Simulation summary

| Formula | Symmetry | System | Theory | Remark | Result | measured |
|---|---|---|---|---|---|---|
| ordered Zr0.5Ti0.5TaSi2 | No. 25 | - | r2SCAN meta-GGA | - | density of states within about 0.2 eV of the Fermi energy 0.479 states/eV per atom | - |
| Cr3Fe3Ga2C2 | No. 115 | - | WC | - | net spin moment 0.69 μB per atom | - |
| LiSrHfBiO6 | No. 216 | - | optB88-vdW | - | calculated band-gap energy 1.73 eV | - |
| Cd3TeS2 | No. 36 | uniaxial strain ε = +3.6% along [100] | Stillinger-Weber (force field) | - | cell volume per atom 28.1 Å³/atom | - |
| MgGeN2 | P3m1 | - | r2SCAN meta-GGA | without LO-TO splitting | maximum zone-center phonon frequency (no LO-TO splitting) 834 cm^-1 | - |
| PbSiAs2 | No. 160 | +1.5% biaxial strain parallel to (0001), zero out-of-plane strain | r²SCAN+D3(BJ) | - | calculated minimum direct band gap 0.299 eV | - |
| spinel ZnCr2S4 | - | uniaxial strain ε = -1.5% along [001] | PET-OMat-S (machine-learned potential) | - | cell volume per atom 18.0 Å³/atom | unstrained ZnCr2S4 (Fd-3m): volume 17.72 Å³/atom (diffraction) |
| high quartz (SiO2) | - | uniaxial strain ε = -4.5% along [1-100] | DFT (PBE) | - | direction-averaged hole mass mh (harmonic mean) 2.308 m0 | - |
| CdGeN2 | P3m1 | +3% biaxial strain in the (0001) plane, other dimensions held | DFT (PBE) | - | density of states within about 0.2 eV of the Fermi energy 0.167 states/eV per atom; ⟨vF⟩ 1.747 10⁵ m/s; E(ε) − E(0) 16.66 meV/atom; average in-plane stress (tensile positive) 6.374 GPa | - |
| ordered Ge0.0625Si0.9375 | No. 156 | [0001]–[11-20] shear strain: +2.4% | HSE06@PBE | - | calculated minimum direct band gap 1.541 eV | - |
| γ-CuBr | No. 216 | -1% equibiaxial strain in (111) | DFT (PBEsol) | - | electron effective mass m* 0.11 m0 | unstrained CuBr (zincblende, F-43m): electron mass 0.2 m_e |
| GeTe | - | 2D form | HSE06@PBE | - | electron affinity (EA) 3.17 eV | - |
| Hf6CN5 | No. 12 | uniaxial strain ε = -1.6% along [100] | DFT (PBE) | - | density of states within about 0.4 eV of the Fermi energy 0.267 states/eV per atom; E(ε) − E(0) 4.985 meV/atom; uniaxial stress σ (positive in tension) -8.473 GPa | - |
| ordered CuAl0.5Ga0.5O2 | No. 164 | - | DFT (PBE) | - | bulk elastic modulus 159 GPa | - |
| NaLiC2 | Imm2 | +3% biaxial strain in the (010) plane | DFT (PBE) | - | cell volume per atom 16.1 Å³/atom | - |
| AlN | - | 2D form | DFT (PBE) | - | VBM depth below vacuum 5.32 eV | - |